Calculated properties

Compound & Symmetry & Case & Theory & Remark & ω$_{max}$(Γ) [cm^-1] & measured \\
\hline
ZrPdSn & F-43m & -1.5% biaxial strain in the (111) plane & MACE-MPA-0 (machine-learned potential) & without LO-TO splitting & 186 & - \\
Ba2CaTeO6 & Fm-3m & at 6 GPa & DFT (PBEsol) & without LO-TO splitting & 776 & Ba2CaTeO6 (Fm-3m) at ambient pressure: highest zone-centre phonon 748 cm⁻¹ (powder, Raman) \\
hexagonal Cl$_3$La & - & -2.4% biaxial (0001) strain at constant perpendicular cell length & DFT (PBE) & without LO-TO splitting & 254 & unstrained Cl3La (P63/m): highest zone-centre phonon 217 cm⁻¹ (Raman scattering) \\
tetragonal Ba$_2$CaO$_9$Ti$_3$ & No. 123 & - & DFT (PBEsol) & without LO-TO splitting & 807 & - \\